DFT results

(100)-oriented monoclinic gallium oxide surface, 17.9 Å film by PBE0@PBE -> calculated min. direct gap 4.734 eV; vs experiment: bulk Ga2O3 (β, C2/m): smallest direct gap = 4.9 eV (ARPES)
cubic NaLiSiH₆ (#216) by LDA -> calculated min. direct gap 1.598 eV
MgZn3S2Se2 (P3m1), (11-20) surface, 7.8 Å film by HSE06@PBE -> calculated min. direct gap 3.454 eV
AlBN₂, slab model of the (010) surface, about 10 Å thick (on the ordered crystal's own axes) by HSE06 -> calculated min. direct gap 3.292 eV
(100)-oriented tetragonal SnSi₂Ge₃ surface (#119), 4.1 Å film, hydrogen-capped by HSE06 -> calculated min. direct gap 2.196 eV
Zn3SeTe2 (Imm2) by HSE06@PBE -> calculated min. direct gap 1.994 eV
trigonal rubidium lithium hydride RbLi₂H₃ (#164) by PBE -> calculated min. direct gap 2.434 eV
CoIrCl6 (C2) by rev-vdW-DF2 -> calculated min. direct gap 0.892 eV
trigonal Ga₂TeSe (#164) by r²SCAN+D3(BJ) -> calculated min. direct gap 0.944 eV; vs experiment: GaTe0.5Se0.5 (alloy, monoclinic, C2/m): band gap = 1.8 eV (nanostructure, photoluminescence)
(010)-oriented monoclinic KO₃Cl surface, 8.4 Å film by PBE0@PBE -> calculated min. direct gap 7.672 eV; vs experiment: bulk KO3Cl (P21/m): band gap = 8.0 eV (reflection and photoemission yield spectra)
monoclinic SnGeSSe (#6), 2D slab, 4 layers by HSE06 -> calculated min. direct gap 1.447 eV
t-zirconia by GLLB-SC -> calculated min. direct gap 7.329 eV; vs experiment: ZrO2 (tetragonal, P42/nmc): smallest direct gap = 5.87 eV (film, nanostructure, 5 nm layers in Al2O3 nanolaminate, Al2O3 absorption subtracted, optical transmission and reflection)
(11-20)-oriented rhombohedral Al₂PAs surface (#160), 13.8 Å film by PBEsol+D3(BJ) -> calculated min. direct gap 1.157 eV
SiO2 (Cc), (010) surface, 4.4 Å film by r2SCAN -> calculated min. direct gap 6.339 eV; vs experiment: bulk SiO2 (P42/mnm): optical gap = 8.75 eV (single crystal, 290 K, optical absorption threshold)
(010)-oriented monoclinic sodium silver cobalt oxide NaAgCo₂O₄ surface (#12), 5.7 Å film by PBEsol -> calculated min. direct gap 0.233 eV
Mg2H2O3 (P-3m1), sheet, 1 layer by HSE06@PBE -> calculated min. direct gap 4.254 eV